Computed values

| compound | symmetry | system | method | remark | result | experiment |
|---|---|---|---|---|---|---|
| NiCO5 | No. 1 | - | r²SCAN+rVV10 | - | maximum atom-resolved spin moment 1.512 Bohr magnetons | - |
| Fr4TeO5 | No. 79 | substitutional vanadium on the Te site, 1 in every 4 substituted | r²SCAN+D3(BJ)-ATM | doubtful: the cell's symmetry or starting geometry may have kept it from a lower structure | maximum atom-resolved spin moment 0.263 Bohr magnetons | - |
| Tl2MnGeCl6 | R-3 | - | DFT (LDA) | not the ground state | maximum atom-resolved spin moment 4.693 Bohr magnetons | - |
| six-layer hexagonal BaRuO3 | - | Mn_Ru defect (site 2 of 2), 1 in every 6 substituted | DFT-PBEsol | - | maximum atom-resolved spin moment 2.236 Bohr magnetons | - |
| CoB2O4 | C2/c | - | TM | not the ground state | maximum atom-resolved spin moment 2.621 Bohr magnetons | - |
| (100) Mn5ZnGa2 surface | No. 139 | t_film = 7.5 Å | DFT-PBEsol | doubtful | maximum atom-resolved spin moment 3.072 Bohr magnetons | - |
| (010) Ag3MnF7 surface | No. 8 | t_film = 7.1 Å | DFT-HSE06 | - | maximum atom-resolved spin moment 2.677 Bohr magnetons | - |
| Sr2PrSbO6 | No. 14 | - | PBEsol+SOC | doubtful | maximum atom-resolved spin moment 1.781 Bohr magnetons; maximum on-site orbital magnetic moment (absolute value) 1.313 Bohr magnetons | - |
| InCrO3 | No. 148 | - | mBEEF | - | maximum atom-resolved spin moment 2.931 Bohr magnetons | InCrO3 (Pnma): ordered moment = 2.5 μB (for Cr, at 1.5 K, by neutron diffraction, on a polycrystal) |
| CaCoF5 | C2/c | - | DFT-PBEsol | not the ground state | maximum atom-resolved spin moment 3.046 Bohr magnetons | - |
| RaSnF6 | R-3 | neutral F vacancy, 24-atom cell | DFT-HSE06 | doubtful: two programs disagree under PBEsol | maximum atom-resolved spin moment 0.159 Bohr magnetons | - |
| beta-MgMoO4 | No. 12 | Si_O defect (site 2 of 5), 1 in every 32 substituted | DFT-HSE06 | doubtful: two programs disagree under PBEsol | maximum atom-resolved spin moment 0.431 Bohr magnetons | - |
| GeCu2O4 | No. 70 | - | DFT-r2SCAN | - | maximum atom-resolved spin moment 0.687 Bohr magnetons | GeCu2O4 (I41/amd): ordered moment = 0.89 μB (for Cu, 2 K, neutron powder diffraction) |
| Rb2AgCoCl6 | No. 225 | neutral V_Ag defect, 40 atoms per supercell | DFT-PBEsol | - | maximum atom-resolved spin moment 0.256 Bohr magnetons | - |
| (0001) ErH3O3 surface | No. 176 | t_film = 3.5 Å | DFT-HSE06 | not the ground state | maximum atom-resolved spin moment 2.961 Bohr magnetons | - |
| CoHfF6 | Fm-3m | - | DFT-r2SCAN | - | maximum atom-resolved spin moment 2.715 Bohr magnetons | - |